DFT results

According to HSE06, the (10-10) surface of Sc2GeSe (R-3m) (4.4 Å film) has a work function of 3.52 eV.
At the mBEEF level, the (100) surface of CrRh (Cmmm) (8.6 Å film) shows a density of states within about 0.2 eV of the Fermi level of 1.354 states/eV per atom.
At the PET-OMAD-S (machine-learned potential) level, Sc2AsSe (P63/mmc) shows a formation energy of -1.62 eV/atom.
At the r2SCAN level, the (001) surface of Pd3CuZn (Cmcm) (6.1 Å film) shows a surface energy of 1.62 J/m2.
According to r2SCAN, the (101) facet of tetragonal Zr5Fe4Rh (P4/mmm) (12.4 Å slab) has a net magnetic moment of 0.40 μB/atom.
At the LDA level, cubic Co2FeSi (Pm-3m) (remark: doubtful: it includes the strain energy of another functional's geometry) shows a formation energy of -0.34 eV/atom. In experiments on Co2FeSi (Fm-3m), the formation enthalpy is -154 kJ/mol (powder, 298 K, high-temperature direct synthesis calorimetry).
According to HISS, the (010) surface of Sr3In4Al2 (C2/m) (7.3 Å film) (remark: doubtful: it includes the strain energy of another functional's geometry) has a surface energy of 0.80 J/m2.
According to rev-vdW-DF2, a neutral S vacancy in CaAl2S2Se2 (Cccm) (56-atom cell, from the pure elements) (remark: doubtful: it includes the strain energy of another functional's geometry) has a formation energy of 3.63 eV.
At the rVV10 level, the (111) facet of fluorite-type NpH2 (11.8 Å slab) (remark: not the ground state; doubtful: it includes the strain energy of another functional's geometry) shows a surface energy of 1.15 J/m2.
According to r2SCAN+rVV10, Ra2ZrO4 (I4/mmm) has a volume of 17.7 Å³/atom.
According to PBEsol, the (11-20) facet of hexagonal Ti4SnC2P (P-6m2) (6.3 Å slab) has a work function of 3.74 eV.
At the r2SCAN-L level, W substituting for Nb in 2H-NbS2 (P63/mmc) (1 in 8) (remark: doubtful: it includes the strain energy of another functional's geometry) shows a substitution energy of 0.88 eV.
According to PBEsol, Re substituting for Nb in wolframite-type ScNbO4 (P2/c) (25% Re) has a net spin moment of the cell of 2 μB and a largest spin moment on one atom of 0.939 μB.
At the BEEF-vdW level, A15 Mo3Sn (Pm-3n) shows a density of states within about 0.4 eV of the Fermi level of 0.623 states/eV per atom.
According to PBEsol, tetragonal YMnRuC2 (I-4m2) has a lattice constant a of 3.624 Å and a lattice constant c of 9.471 Å.
At the r2SCAN+SOC level, a neutral Nb vacancy (V_Nb) (site 2 of 4) in orthorhombic Nb6WIr (Amm2) (32-atom supercell) shows a density of states within about 0.4 eV of the Fermi level of 0.695 states/eV per atom.